Simulation summary

With r2SCAN+rVV10, we obtain for C$_{28}$H$_{26}$N$_4$O$_4$ (P$\bar{1}$) a nearest neighbours (H–O) of 1.03 Å, a nearest neighbours (C–H) of 1.08 Å, a nearest neighbours (C–O) of 1.22 Å, a nearest neighbours (C–N) of 1.29 Å and a nearest neighbours (C–C) of 1.38 Å.
Calculations on Ba2PdGe (Amm2) with r2SCAN yield a plasma frequency of 2.09 eV, a rms Fermi velocity of 3.76 ×10⁵ m/s, a resistivity times mean free path of 46.8 ×10⁻¹⁶ Ω m², a lowest plasma frequency of 1.13 eV, a highest plasma frequency of 2.97 eV and a resistivity times mean free path along best axis of 27.3 ×10⁻¹⁶ Ω m².
Calculations on In3 Ir2 Pd1 Y3 (P$\bar{6}$2m) with r2SCAN yield an interband ε2 (3 eV) of 14 and an interband ε2 (5 eV) of 6.7.
Calculations on Al8 Mn1 Rh2 (Immm) with r2SCAN yield a log moment slope with log volume of 1.93 and a hydrostatic bulk modulus of 130 GPa.
With r2SCAN+rVV10, we obtain for Br5 Ca1 Cd1 K1 (C2/c) a volume of 34.5 Å³/atom.
Calculations on Br1 La1 O1 (P4/nmm) with r2SCAN yield a bulk over shear modulus of 1.52, a longitudinal sound speed of 3.64 km/s, a transverse sound speed of 2.15 km/s, a mean sound speed of 2.39 km/s, a Debye temperature of 254 K and a minimum lattice thermal conductivity of 0.57 W/(m K).
With r2SCAN+rVV10, we obtain for Br1 Cl5 Rb6 (C2/m) a volume of 35.9 Å³/atom.
With r2SCAN+rVV10, we obtain for C$_5$H$_6$Br$_2$S$_5$ (P$\bar{1}$) a volume of 15.5 Å³/atom. In experiments on it, the volume is 15.77 Å³/atom (150 K, diffraction).